First-principles data

## Fe3AlN4 (R3m), under biaxial strain of -1.2% in the (0001) plane
MACE-MPA-0 (machine-learned potential) results
elastic strain energy: 2.707 meV atom⁻¹
average in-plane normal stress (+ tensile, − compressive): -3.634 GPa

## ordered Sr2AsCl0.5Br0.5 (P-1)
PBEsol results
hole effective mass (harmonic mean over directions): 0.275 m_e

## HfZr2S5Te (P1), +1% biaxial strain in the (001) plane
rev-vdW-DF2 results
volume per atom: 24.5 Å3/atom

## Pt2Au3 (R-3m), at a pressure of 8 GPa
PBEsol results
volume per atom: 15.6 Å3/atom

## beta-indium monoselenide, strained +3.38% in shear between [11-20] and [1-100]
B3LYP results
theoretical band gap Eg: 1.52 eV
observed: InSe (P63/mmc): band gap 1.34 eV (as the energy of the lowest free exciton, at 17 K, by optical absorption, on a single crystal)

## Li2ReBr6 (P-31m)
r²SCAN results
remark: not the ground state; doubtful
hole effective mass (harmonic mean over directions): 1.456 m_e

## ordered Sr2Cu2Te0.5S0.5Se2 (P-1)
HSE06 results
theoretical Eg^dir: 2.033 eV

## LiBGeS4 (C2)
PET-OMat-S+D3(BJ) (machine-learned potential) results
ΔHf: -0.59 eV atom⁻¹

## In4NPAs2 (P3m1)
GFN1-xTB (tight binding) results
C44: 4.63 GPa
polycrystalline Poisson's ratio ν (Hill average): 0.408
Vickers hardness (empirical model): 1.680 GPa
vL (polycrystal): 3.607 km s⁻¹
transverse sound velocity vt of the polycrystalline aggregate: 1.420 km s⁻¹
ΘD (elastic): 164.7 K

## ordered Mo0.25W0.75S1.75Te0.25 (P3m1)
r²SCAN+D3(BJ) results
hole effective mass (harmonic mean over directions): 1.173 m_e

## PtNi2CuTi4 (P4mm)
r²SCAN results
volume per atom: 14.1 Å3/atom

## BaMgAsH (P4/nmm)
HSE06 results
bulk modulus B: 39 GPa

## YMn3Ga9 (C2/m), +3% strain along the [001] axis, no transverse cell relaxation
r²SCAN results
remark: doubtful
elastic strain energy: 5.554 meV atom⁻¹
applied uniaxial stress (σ > 0 for tension): 3.404 GPa

## Ta2TiSiC4 (P3m1), under biaxial strain of -2% in the (10-10) plane
MACE-MPA-0 (machine-learned potential) results
elastic strain energy: 8.178 meV atom⁻¹
average in-plane normal stress (+ tensile, − compressive): -5.120 GPa

## TaCu5Al4 (P4/mmm), in the TaCo5Al4 lattice
rMGGAC results
density of states within about 0.2 eV of the Fermi energy: 0.207 states/eV per atom

## nickel tantalate (Cmmm)
r²SCAN results
remark: not the ground state
net magnetic moment μ: 0.22 μ_B/atom

## Ca3Ga4Si2 (C2/m)
PBEsol results
lattice parameter a: 11.26 angstrom
lattice constant c: 8.411 angstrom
ρ_calc: 3.884 g cm⁻³
⟨dNN⟩: 2.652 angstrom
lattice angle β of the conventional cell: 99.45 degrees

## ordered Si0.5Sn0.5 (Pm-3m)
r²SCAN results
ΔHf: 0.69 eV atom⁻¹

## NbRu4Al3 (Cmmm), -0.8% biaxial strain in the (100) plane
HSE06 results
volume per atom: 13.6 Å3/atom

## Mo2CdC (R3m), in the Mo2GaC lattice
PBEsol results
density of states within about 0.2 eV of the Fermi energy: 0.659 states/eV per atom
mean carrier speed at the Fermi energy: 3.474 10⁵ m/s

## ordered Hf0.8Zr0.2S0.2Se1.8 (Cm)
rev-vdW-DF2 results
volume per atom: 24.6 Å3/atom

## RhCoAl2 (Fm-3m)
LDA results
volume per atom: 12.0 Å3/atom

## Co6TiSi4 (P-6m2)
PET-OMat-S (machine-learned potential) results
lowest zone-centre optic mode frequency (negative when imaginary): 102.0 cm^-1

## CaIn2Te4 (I422)
MS-B86bl results
volume per atom: 35.0 Å3/atom